DFT results

MACE-MPA-0 (machine-learned potential) run on Hf4ZrC4N (R3m) finished: E_form = -1.19 eV per atom
PBE run on rocksalt titanium mononitride (Fm-3m), +0.5% uniaxial strain along [111] finished: atomic volume = 9.6 Å³ per atom; vs observed: unstrained TiN (Fm-3m): volume = 9.51 Å³/atom (diffraction)
PBEsol run on V3Sn (P63/mmc), on the lattice of Ti3Sn finished: mean nearest-neighbour distance = 2.608 Å, mean distance between the vanadium site and the 12 closest atoms = 2.885 Å
PET-OMAD-S (machine-learned potential) run on WSn2 (P6222) finished: B0 = 146 GPa
PET-MAD-S 1.6 (machine-learned potential) run on CuZnS2 (P3m1), +1% biaxial strain in the (0001) plane (remark: without LO-TO splitting) finished: highest phonon wavenumber at q = 0 (without LO–TO splitting) = 316 cm^-1
PBE+U run on GdFe5Ge7 (Imm2) finished: atomic volume = 14.8 Å³ per atom
MACE-MPA-0 (machine-learned potential) run on In4PAs2Sb (Pm), +1.5% biaxial strain in the (001) plane, other dimensions held finished: strain energy per atom = 4.927 meV/atom, mean in-plane stress (negative in compression) = 1.672 GPa
PBEsol run on yttrium trifluoride (P-3m1) (remark: doubtful) finished: atomic volume = 14.4 Å³ per atom; vs observed: YF3 (Pnma): volume = 11.96 Å³/atom (diffraction)
PET-MAD-S 1.6 (machine-learned potential) run on YSc4GaN6 (Cmmm), +0.8% biaxial strain in the (010) plane finished: strain energy per atom = 1.680 meV/atom, mean in-plane stress (negative in compression) = 2.852 GPa
PBEsol run on AgIO3 (P63) finished: E_form = -0.32 eV per atom; vs observed: AgIO3 (Pca21): formation enthalpy = -171.21 kJ/mol, or -0.35489 eV/atom
HSE06 run on TiNbNO3 (P21), on the lattice of ZrNbNO3 finished: calculated lowest direct bandgap = 3.477 eV
PBEsol run on GeSi2N4 (Pm), at 10 GPa finished: directionally averaged hole effective mass (harmonic mean) = 1.148 m_0
LDA run on Hf4CN3 (R-3m) (remark: doubtful: it includes the strain energy of another functional's geometry) finished: energy relative to the C2/m (form 1) phase = 13.50 meV/atom
PBEsol run on InGaAlN3 (P3m1), +0.75% biaxial strain in the (0001) plane finished: unit-cell edge length a = 3.292 Å, lattice constant c = 15.99 Å, calculated density = 5.608 g cm⁻³, mean nearest-neighbour distance = 1.963 Å, shortest N nearest-neighbour distance = 1.887 Å, longest N–neighbour distance in the first coordination sphere = 2.191 Å
PBE run on NaTmO2 (I41/amd), +3% biaxial strain in the (001) plane, other dimensions held finished: net spin moment = 0.50 μB per atom
PBE+U run on MgNi4O5 (P4/mmm) finished: atomic volume = 9.4 Å³ per atom